DFT results

[HSE06@PBE] Na₂GeO₃ (sodium metagermanate) (Cmc2₁): calculated smallest direct gap = 5.076 eV
[r2SCAN] ZrSiC₂ (P3m1), -0.8% (0001) biaxial strain: lowest optical phonon at the zone centre (negative if imaginary) = -35.94 cm⁻¹
[PET-OMat-S (machine-learned potential)] HfZrTiN₃ (P3m1), [112̄0] axis strained uniaxially by +2.4%: volume = 11.3 Å³ per atom
[r2SCAN+rVV10] Zr₄S₂SeTe₅ (Pm) (remark: doubtful: it includes the strain energy of another functional's geometry): formation energy = -1.17 eV per atom
[PET-MAD-S 1.6 (machine-learned potential)] ScYAlN₃ (P3m1): shear modulus (Hill average) = 121.6 GPa, Young's modulus (Hill average) = 300.3 GPa, elastic constant C11 = 355.9 GPa, elastic constant C12 = 123.8 GPa, elastic constant C13 = 78.94 GPa, elastic constant C33 = 422.6 GPa
[vdW-DF-cx] Ba₂TiPbO₆ (P4/mmm): volume = 14.3 Å³ per atom
[PET-MAD-S 1.6+D3(BJ) (machine-learned potential)] Ga3AlAsSb3 (R3m): formation energy = -0.28 eV per atom
[rev-vdW-DF2] NbWSSe3 (P3m1): density of states within about 0.4 eV of the Fermi level = 0.420 states/eV per atom
[PBE] B₅N₂P₃ (Imm2), +3% (010) biaxial strain: volume = 9.8 Å³ per atom
[PBE] Cs₂PtC₂ (P3̄m1), [0001] axis strained uniaxially by +1.5% (remark: doubtful): electron effective mass = 0.39 electron masses
[WC] Nb₄CN₂ (I4/mmm), +1.5% (001) biaxial strain: density of states within about 0.2 eV of the Fermi level = 0.479 states/eV per atom
[PBEsol] ordered CdSe₀.₇₅Te₀.₂₅ (P3m1), +3% strain along the [0001] axis, no transverse cell relaxation (remark: without LO-TO splitting): highest zone-center phonon = 183 cm⁻¹
[GFN1-xTB (tight binding)] ordered Ge₀.₆Si₀.₄ (R3̄m), -1.2% (0001) biaxial strain: volume = 23.0 Å³ per atom
[r2SCAN] TiCoSi (P6̄2m), -0.5% (0001) biaxial strain: calculated band gap = 0.00 eV
[HSE06@PBE] Ge3Si (Cm): calculated band gap = 0.86 eV
[SevenNet-0+D3(BJ) (machine-learned potential)] LuScSi₂O₇ (C2): lowest optical phonon at the zone centre (negative if imaginary) = 114.7 cm⁻¹
[r2SCAN] RuIr₂NbO₈ (Cmm2) (remark: doubtful: it includes the strain energy of another functional's geometry): formation energy = -1.50 eV per atom
[PBE+D3] SrCaSn₂O₆ (Fm3̄m), external pressure of 5 GPa: hole mass (harmonic mean over directions) = 1.022 m_e
[PBE] ordered Sn₀.₅Si₀.₅O₂ (P321) (remark: doubtful: it includes the strain energy of another functional's geometry): formation energy = -1.87 eV per atom
[PBEsol] cubic tungstic oxide: volume = 13.7 Å³ per atom; vs measured: WO3 (P21/c): volume = 13.22 Å³/atom (diffraction)
[SCAN] Cd₃PSb (Cmme): calculated band gap = 0.00 eV
[PET-OMAD-S+D3(BJ) (machine-learned potential)] MgCdPI (P3m1), +1% (0001) biaxial strain (remark: without LO-TO splitting): highest zone-center phonon = 382 cm⁻¹
[PBE] Ti3Al5 (P4/mmm), on the lattice of Mo3Al5: mean distance to the nearest neighbour = 2.706 Å, mean distance from the Ti site to its 12 nearest neighbours = 2.791 Å
[rev-vdW-DF2] MoReS₄ (P6̄m2): volume = 17.7 Å³ per atom